Simulation summary

Compound, Symmetry, Theory, Atomic volume [Å³/atom], measured
K2MgP2S6, P21/c, r²SCAN+rVV10, 24, -
MgTaRu2, Fm-3m, r2SCAN, 15, -
antiperovskite Sr3SnO, Pm-3m, r²SCAN+rVV10, 27, -
La12CoNi9Ir2Al12, P31m, r²SCAN+rVV10, 20, -
Ba2LuGaSe5, Cmc21, HSE06, 29, -
Sc2Te2Se, Fddd, r²SCAN+rVV10, 28, -
Li3Mn3O8, P4332, r2SCAN, 9, -
CsBiTe2, P-3m1, r²SCAN+rVV10, 41, -
Ba2ZnAuScO3, P4/nmm, r2SCAN, 19, -
Ca3NiP2, Pnma, r2SCAN, 21, -
stannous sulfate, Pnma, HSE06, 16, volume 13.87 Å³/atom (diffraction)
CeZnMoO6, P21212, HSE06, 13, -